Within MACE-MPA-0 (machine-learned potential), half-Heusler NbIrGe (remark: without LO-TO splitting) is found to have a highest zone-center phonon of 170 cm-1.

Within r²SCAN, FrRbAg2Te2 (space group P-3m1) (applied [11-20]–[1-100] shear of +1.12%) (remark: without LO-TO splitting) is found to have a highest zone-center phonon of 128 cm-1.

CdGa2Se4 (space group P-42m) was studied in HSE06 (remark: without LO-TO splitting), where its highest zone-center phonon equals 272 cm-1. When CdGa2Se4 (I-4) is measured, the highest zone-centre phonon is 257 cm⁻¹ (single crystal, room-temperature Raman).

Within HSE06, HgCd3Se3Te (space group P3m1) (remark: without LO-TO splitting) is found to have a highest zone-center phonon of 187 cm-1.

ZrNi6Al (space group P4/mmm) ((110) plane strained biaxially by +3%, remaining dimensions unchanged) was studied in PBEsol (remark: without LO-TO splitting), where its highest zone-center phonon equals 297 cm-1.

Within HSE06, Zr2Ru (space group P-3m1) (at the lattice parameters of Ta2Ru) (remark: without LO-TO splitting) is found to have a highest zone-center phonon of 247 cm-1.

Within PBEsol, Rb2KTcO4 (space group I-4) (remark: without LO-TO splitting) is found to have a highest zone-center phonon of 795 cm-1.

Sn2GeSi9 (space group P3m1) was studied in PBEsol (remark: without LO-TO splitting), where its highest zone-center phonon equals 468 cm-1.

KNaAg2C4N4 (space group P2/m) (at a pressure of 8 GPa) was studied in r²SCAN (remark: without LO-TO splitting), where its highest zone-center phonon equals 2228 cm-1.

Within PET-OMAD-S+D3(BJ) (machine-learned potential), SrCuInSe3 (space group P21/m) (remark: without LO-TO splitting) is found to have a highest zone-center phonon of 207 cm-1.

Within MACE-MPA-0 (machine-learned potential), Ta2VSiC4 (space group P3m1) (at the lattice parameters of Ta2NbSiC4) (remark: without LO-TO splitting) is found to have a highest zone-center phonon of 582 cm-1.

Ni2AuGa (space group P4/mmm) was studied in PBEsol (remark: without LO-TO splitting), where its highest zone-center phonon equals 243 cm-1.

AgAuZnSiSe4 (space group I-4) was studied in LDA (remark: without LO-TO splitting), where its highest zone-center phonon equals 405 cm-1.

W4GeSi7 (space group Pmm2) was studied in SevenNet-l3i5 (machine-learned potential) (remark: without LO-TO splitting), where its highest zone-center phonon equals 469 cm-1.

Na2YInO4 (space group P2/m) (at the lattice parameters of Na2YBiO4) was studied in r2SCAN+D3(BJ) (remark: without LO-TO splitting), where its highest zone-center phonon equals 487 cm-1.

Within r²SCAN, Hg2Zn3S2Te3 (space group R3m) ((10-10) biaxial strain, ε = +0.5%) (remark: without LO-TO splitting) is found to have a highest zone-center phonon of 315 cm-1.

Within PBEsol, AgCuHgGeSe4 (space group I-4) (remark: without LO-TO splitting) is found to have a highest zone-center phonon of 256 cm-1.

MnP-type PtSi was studied in PBEsol (remark: without LO-TO splitting), where its highest zone-center phonon equals 409 cm-1.

Within HISS, Pb2TiNbO6 (space group P4/mmm) (+2% biaxial strain in the (001) plane, other dimensions held) (remark: without LO-TO splitting) is found to have a highest zone-center phonon of 597 cm-1.

Mg3HgS2Te2 (space group P3m1) was studied in PBEsol (remark: without LO-TO splitting), where its highest zone-center phonon equals 357 cm-1.

ZnSnSb2 (space group I-42d) was studied in LDA (remark: without LO-TO splitting), where its highest zone-center phonon equals 211 cm-1.

Within HSE06+D3(BJ), 2Ha-TaSe2 (-1.6% strain applied along the [1-100] axis) (remark: without LO-TO splitting) is found to have a highest zone-center phonon of 288 cm-1.

Within r²SCAN, Ca6MgCd3In2 (space group I4mm) (at the lattice parameters of Ca6MgCd3Al2) (remark: without LO-TO splitting) is found to have a highest zone-center phonon of 219 cm-1.

hcp Co (space group P63/mmc) was studied in PBEsol (remark: without LO-TO splitting), where its highest zone-center phonon equals 266 cm-1.